Simulation summary

Ca3Au (Pnma), (010) surface, 9.7 Å thick film | DFT-r2SCAN | average DOS within approximately ±0.2 eV of the Fermi level: 0.816 states/eV per atom
MoC (P6_3/mmc), (10-10) surface, 7.5 Å thick film | DFT-PBE | average DOS within approximately ±0.2 eV of the Fermi level: 0.397 states/eV per atom
Pt3SSe5 (Cm) | DFT (LDA) | average DOS within approximately ±0.2 eV of the Fermi level: 0.226 states/eV per atom
HfZrSiGe (Pmn21), (100) surface, 7.6 Å film | DFT-PBEsol | average DOS within approximately ±0.2 eV of the Fermi level: 0.492 states/eV per atom
Y2BiO2 (I4/mmm) | DFT-r2SCAN (remark: doubtful) | average DOS within approximately ±0.2 eV of the Fermi level: 0.116 states/eV per atom
CoPd (Pmmn) | DFT-PBEsol | average DOS within approximately ±0.2 eV of the Fermi level: 1.115 states/eV per atom | mean Fermi speed: 2.907 10⁵ m/s | spin polarization around the Fermi energy: -75.51 % | highest spin magnetic moment among all atomic sites: 1.850 μ_B [experimental value: CoPd (alloy, Fm-3m): ordered moment 2 μB (for Co, neutron diffuse scattering)]
Pt2GeSi (Pmn21), (100) surface, 5.4 Å film | DFT-PBE | average DOS within approximately ±0.2 eV of the Fermi level: 0.454 states/eV per atom
Sn2PbSi (R3m), (11-20) surface, 6.7 Å film | DFT-PBEsol | average DOS within approximately ±0.2 eV of the Fermi level: 0.530 states/eV per atom
B1 LaSb, (001) surface, 19.4 Å thick film | DFT-PBE | average DOS within approximately ±0.2 eV of the Fermi level: 0.119 states/eV per atom
V2RuFe (P4/mmm), (110) surface, 8.3 Å thick film | DFT-PBE | average DOS within approximately ±0.2 eV of the Fermi level: 1.072 states/eV per atom | spin polarization around the Fermi energy: 19.32 % | highest spin magnetic moment among all atomic sites: 1.383 μ_B
anti-NiAs-type NbN | WC | average DOS within approximately ±0.2 eV of the Fermi level: 0.206 states/eV per atom | mean Fermi speed: 4.545 10⁵ m/s
W2Co2BAs (Pmn21), (100) surface, 3.4 Å film | DFT-PBEsol | average DOS within approximately ±0.2 eV of the Fermi level: 1.140 states/eV per atom
L11 PtCu (R-3m), (11-20) surface, 9.6 Å thick film | DFT (LDA) (remark: doubtful: the k-mesh, or the interpolation on it, may be too coarse) | average DOS within approximately ±0.2 eV of the Fermi level: 0.564 states/eV per atom
Mn2ZnS3 (Immm), (001) surface, 5.3 Å thick film | DFT-PBEsol (remark: not the ground state) | average DOS within approximately ±0.2 eV of the Fermi level: 0.346 states/eV per atom | spin polarization around the Fermi energy: 32.77 % | highest spin magnetic moment among all atomic sites: 3.898 μ_B
TiRhCoAl (P4mm) | DFT-r2SCAN | average DOS within approximately ±0.2 eV of the Fermi level: 0.585 states/eV per atom | mean Fermi speed: 2.886 10⁵ m/s
Cu (Fm-3m), (001) surface, 10.9 Å film | DFT-PBE | average DOS within approximately ±0.2 eV of the Fermi level: 0.333 states/eV per atom
TiCu2 (Cmcm), (001) surface, 10.9 Å thick film | DFT (LDA) | average DOS within approximately ±0.2 eV of the Fermi level: 0.684 states/eV per atom
rocksalt HfN, (001) surface, 11.2 Å thick film | WC | average DOS within approximately ±0.2 eV of the Fermi level: 0.312 states/eV per atom
FeB-type LaSi (Pnma), (010) surface, 5.9 Å film | PBE+D4 | average DOS within approximately ±0.2 eV of the Fermi level: 1.034 states/eV per atom
TiTaC2 (R-3m), (10-10) surface, 3.6 Å thick film | DFT-PBEsol | average DOS within approximately ±0.2 eV of the Fermi level: 0.376 states/eV per atom
TiSSe (P3m1), 2D form, 3-layer | DFT (LDA) | average DOS within approximately ±0.2 eV of the Fermi level: 0.246 states/eV per atom
ZrN, thin (10-10)-oriented layer, ca. 11 Å thick, outermost nitrogen exchanged for arsenic | DFT-PBEsol | average DOS within approximately ±0.2 eV of the Fermi level: 0.497 states/eV per atom
TaSiC2 (P3m1), (11-20) surface, 9.6 Å film | DFT-PBEsol | average DOS within approximately ±0.2 eV of the Fermi level: 0.299 states/eV per atom
CrO2, (100) film, about 9 Å thick | DFT-PBEsol | average DOS within approximately ±0.2 eV of the Fermi level: 0.372 states/eV per atom | spin polarization around the Fermi energy: 99.90 % | highest spin magnetic moment among all atomic sites: 2.211 μ_B